Computed values

Formula  Symmetry  Case  Theory  Result  experimental value
ordered W$_{0.5}$Mo$_{0.5}$STe  -  atomically thin sheet, +2.4% in-plane biaxial strain  HSE06@PBE  ionization potential 5.24 eV  -
EuAl$_{4}$  I4/mmm, tetragonal  -  DFT-PBEsol  volume 20.4 Å³ per atom  -
NiCu3  Pm-3m  -  PET-OMAD-S (machine-learned potential)  lowest optical phonon at the zone centre (negative if imaginary) 177.4 cm⁻¹  -
InAlO$_{3}$  R3c, rhombohedral  -  DFT-PBEsol  energy of formation -2.32 eV per atom  -
NiAs-type SnCu  -  +0.75% [0001] uniaxial strain  PET-OMAD-S (machine-learned potential)  volume 18.3 Å³ per atom  unstrained SnCu (P63/mmc): volume = 19.33 Å³/atom (diffraction)
Sn$_{6}$SSe$_{2}$Te$_{3}$  C2/m, monoclinic  (001)-plane biaxial strain: +2%  PET-OMAD-S (machine-learned potential)  energy relative to the unstrained cell 3.655 meV/atom; mean in-plane stress, positive in tension 1.009 GPa  -
B3 AlP  -  (001) biaxial strain, ε$_{∥}$ = +2.25%, ε$_{⊥}$ = 0  PET-OMAD-S (machine-learned potential)  lowest optical phonon at the zone centre (negative if imaginary) 407.9 cm⁻¹  -
Ba$_{2}$TiPbO$_{6}$  Amm2, orthorhombic  -  DFT-r2SCAN  computed smallest direct gap 1.651 eV  -
HfOs$_{2}$  P6$_{3}$/mmc, hexagonal  -  DFT-r2SCAN  lattice constant a 5.176 Å; lattice constant c 8.538 Å; density 18.74 g/cm³; mean distance to the nearest neighbour 2.694 Å; shortest distance from Hf to its first shell of neighbours 3.023 Å; longest distance from Hf to its first shell of neighbours 3.202 Å  a = 5.2, c = 8.492 Å (MgZn2 type (C14))
NiPt  Pm$\bar{3}$m, cubic  -  DFT-PBE  volume 13.3 Å³ per atom  -
ordered MoS$_{0.75}$SeTe$_{0.25}$  P3m1, trigonal  -  rev-vdW-DF2  mean electron mass 0.61 electron masses  -
InBPSb  P3m1, trigonal  -  DFT-PBE  density of states within about 0.4 eV of the Fermi level 0.327 states/eV per atom  -